Calculations on Cu2 O4 Y1 (space group C2/c) with r2SCAN+U yield a shear modulus of 72 GPa and a Young's modulus of 191 GPa.

Calculations on Ca1 O3 Pt1 (space group Cmcm) with r²SCAN yield a shear modulus of 81 GPa and a Young's modulus of 209 GPa.

Calculations on In4SbP3 (space group P-4m2) with r2SCAN+rVV10 yield a shear modulus of 30 GPa and a Young's modulus of 77 GPa.

Calculations on Cs1 Hg1 P1 (space group Cmcm) with r2SCAN+rVV10 yield a shear modulus of 7 GPa and a Young's modulus of 20 GPa.

Calculations on Lu3Ge2Si2 (space group Immm) with r²SCAN yield a shear modulus of 52 GPa and a Young's modulus of 131 GPa.

Calculations on ScBr2Cl (space group Immm) with r2SCAN+rVV10 yield a shear modulus of 18 GPa and a Young's modulus of 43 GPa.

Calculations on AsOCl (space group P212121) with r2SCAN+D4 yield a shear modulus of 7 GPa and a Young's modulus of 17 GPa.

With r²SCAN, we obtain for L12 ZrAl₃ (space group Pm3̄m) a shear modulus of 75 GPa and a Young's modulus of 184 GPa. As measured, ZrAl3 (I4/mmm) has a Young's modulus of 200 GPa (295 K, Berkovich nanoindentation).